## ordered ZnSe$_{0.25}$S$_{0.75}$ [P$\bar{4}$3m], at 5 GPa
Stillinger-Weber (force field) results
V/N: 19.6 Å³/atom

## WSSe [P-6m2]
GFN1-xTB (tight binding) results
V/N: 17.9 Å³/atom

## BaPbPI [Pmm2], at 1.5 GPa
DFT (LDA) results
V/N: 41.7 Å³/atom

## PbAs$_{2}$O$_{6}$ [P$\bar{3}$1m]
DFT-PBE results
V/N: 13.3 Å³/atom

## CsKAgInCl$_{6}$ [P4/nmm]
DFT-PBEsol results
V/N: 27.4 Å³/atom

## Nb3MoS8 [P-6m2]
PBE+D3(BJ) results
V/N: 18.4 Å³/atom

## NiSbTe$_{4}$ [P2/m]
DFT (LDA) results
V/N: 26.0 Å³/atom

## manganese iron cobalt boride (MnFe$_{2}$CoB$_{2}$) [Cm], -0.8% biaxial strain in the (001) plane
SevenNet-0 (machine-learned potential) results
V/N: 8.8 Å³/atom

## CuPdNiGa [F-43m]
DFT-PBE results
V/N: 13.1 Å³/atom

## CuCrO$_{2}$F$_{2}$ [P2$_{1}$/m]
PBE+U results
V/N: 12.0 Å³/atom

## HfSnO4 [R-3m]
DFT-PBEsol results
V/N: 10.8 Å³/atom

## cubic potassium hexachlorotellurate, at 2 GPa
DFT-r2SCAN results
V/N: 26.6 Å³/atom
experimental value: K2TeCl6 (Fm-3m) at ambient pressure: volume = 28.96 Å³/atom (diffraction)